Computed values

r2SCAN-L predicts that the (110) surface of Ta4Al5 (space group I4/mmm) (12.5 Å film) has a work function of 4.46 eV.
HSE06 predicts that monoclinic GaCdAgTe3 (space group Cm) has a calculated band gap of 0.71 eV.
r2SCAN gives hexagonal Nb2TiC (10-10) (space group P63/mmc) (5.3 Å film) a density of states within about 0.2 eV of the Fermi level of 0.797 states/eV per atom.
In experiments on Sn (Fd-3m), a = 6.49 Å (grey, 293 K). r2SCAN gives α-elemental tin (space group Fd-3m) a lattice constant a of 6.567 Å.
r2SCAN predicts that Fe incorporated on the Pd sublattice (site 3 of 5) in tetragonal CuPd14Ta (space group P4/mmm) (1 in 28) has a lattice constant a of 5.543 Å, a lattice constant c of 7.699 Å, a mean distance from the doped site to its 12 nearest neighbours of 2.752 Å and a change in volume per atom of -0.391 %.
BLYP gives the (100) surface of MgLaZnIn2 (space group I-4m2) (9.0 Å film) a density of states within about 0.2 eV of the Fermi level of 0.668 states/eV per atom.
PET-MAD-S 1.6 (machine-learned potential) predicts that triclinic Pb2Mg2Se3Te (010) (space group P1) (8.3 Å film) has a surface energy of 0.33 J/m².
r2SCAN gives Si incorporated on the P sublattice (site 2 of 3) in triclinic Cu4P3Se4 (space group P-1) (1 in 12) a calculated widest gap near the Fermi level of 1.075 eV and a calculated gap between filled and empty levels of 0.000 eV.
In the lab, bulk LaSeF (P63/mmc) shows a band gap of 2.81 eV (powder, diffuse reflectance). r2SCAN predicts that hexagonal lanthanum fluoroselenide (11-20) (space group P63/mmc) (8.4 Å film) has a calculated band gap of 2.47 eV.
LDA predicts that monoclinic Sb2SeTe2 (space group C2/m) (remark: doubtful: it includes the strain energy of another functional's geometry) has an energy of formation of -0.12 eV per atom.
N12 predicts that orthorhombic MoTa5 (010) (space group Cmmm) (13.8 Å film) has a surface energy of 2.83 J/m².
r2SCAN+SOC predicts that tetragonal PdTa (110) (space group P4/mmm) (9.8 Å film) has a calculated band gap of 0.00 eV.
r2SCAN predicts that Pb incorporated on the Sn sublattice (site 3 of 4) in monoclinic Sn6AuNi (space group C2/m) (1 in 24) (remark: doubtful) has a density of states within about 0.4 eV of the Fermi level of 0.450 states/eV per atom.
r2SCAN+rVV10 predicts that the (110) surface of FeRhPdZn (space group F-43m) (4.2 Å film) has a density of states within about 0.2 eV of the Fermi level of 0.521 states/eV per atom, a spin polarisation near the Fermi level of -42.54 % and a largest spin moment on one atom of 3.499 μB.
PBEsol gives tetragonal ThBa2S6 (100) (space group P42/nmc) (5.5 Å film) an ionization potential of 4.62 eV.
r2SCAN+D3(BJ) predicts that As incorporated on the Bi sublattice in rhombohedral Bi2Sr3Se6 (space group R-3m) (1 in 6) has a lattice constant a of 4.276 Å, a lattice constant c of 61.40 Å, a mean distance from the doped site to its 6 nearest neighbours of 2.898 Å and a change in volume per atom of -0.942 %.